DFT results

1. fcc Ir (Fm-3m): AM05 theoretical bandgap 0.00 eV [lab value: band gap = 0 eV (a metal, no gap)]
2. A-type lutetium oxide: mBJ conduction-band effective mass 0.51 m_e
3. PtSSe, sheet: r²SCAN (remark: doubtful) ionization potential (IP) 6.64 eV
4. tin disulfide, freestanding sheet: r²SCAN ionization potential (IP) 7.06 eV
5. CoCl2, sheet: r²SCAN largest on-site spin moment 2.556 Bohr magnetons
6. HfZrCo4 (F-43m), 1 + 1 superlattice: PET-OMat-S (machine-learned potential) E_f -0.35 eV/atom
7. tantalum diselenide, freestanding sheet, parallel-stacked bilayer, Se on top of Se: PBE+D3(BJ) lattice parameter a 3.432 Å, average nearest-neighbor distance 2.598 Å, thickness between the outermost atoms 10.21 Å, spacing d between monolayer centers in the bilayer 6.836 Å
8. zirconium disulfide, freestanding sheet, parallel-stacked bilayer, S on top of S: LDA ionization potential (IP) 6.47 eV
9. GeBi2Te4, freestanding sheet: LDA theoretical lowest direct band-gap energy E_dir 0.606 eV
10. Li2Ag3Au3 intermetallic (P-3m1, no. 164), 2/2 superlattice: PET-MAD-S 1.6 (machine-learned potential) compression modulus 84 GPa
11. titanium ditelluride, freestanding sheet: LDA electron work function 5.03 eV
12. ordered PtS0.5Te0.5, freestanding sheet, parallel bilayer, S-on-Pt stacking: LDA density of states N(E) averaged over approximately EF ± 0.2 eV 0.581 states/eV per atom